Computed values

Q: What does DFT-PBE give for W<sub>3</sub>GeSi<sub>5</sub> (Fmm2)?
A: The density of states within about 0.4 eV of the Fermi energy is 0.162 states/eV per atom.

Q: What does revPBE give for the (11-20) face of WC-type WN (5.7 Å film) (remark: doubtful: it includes the strain energy of another functional's geometry)?
A: The surface energy γ is 1.64 J/m^2.

Task: estimate the DFT-r2SCAN result for the (0001) surface of hcp Ru (P63/mmc) (10.7 Å film).
Answer: surface energy γ 2.84 J/m^2

Task: estimate the WC result for AlMn<sub>2</sub>B<sub>2</sub> MAB phase (Cmmm).
Answer: density of states within about 0.4 eV of the Fermi energy 0.627 states/eV per atom, spin polarization P close to the Fermi level 15.22 % and largest single-site spin moment (m<sub>max</sub>) 0.331 μB
In experiments on it, the ordered moment is 0.71 μB (for Mn, 1.6 K, neutron powder diffraction).

Task: estimate the DFT (LDA) result for the (11-20) surface of Si3Ge2Sn (P3m1) (4.0 Å film, hydrogen-capped).
Answer: CBM depth below vacuum 3.08 eV

Q: What does DFT-PBEsol give for tantalum vanadium nitride (TaVN<sub>2</sub>) (Imm2)?
A: The B<sub>0</sub> is 356 GPa.

Task: estimate the DFT-PBEsol result for β-ZrSi (Cmcm).
Answer: density of states within about 0.2 eV of the Fermi energy 0.276 states/eV per atom

Q: What does DFT-PBEsol give for ordered ZnSe<sub>0.75</sub>S<sub>0.25</sub> (Cm)?
A: The V/N is 21.6 Å³ per atom.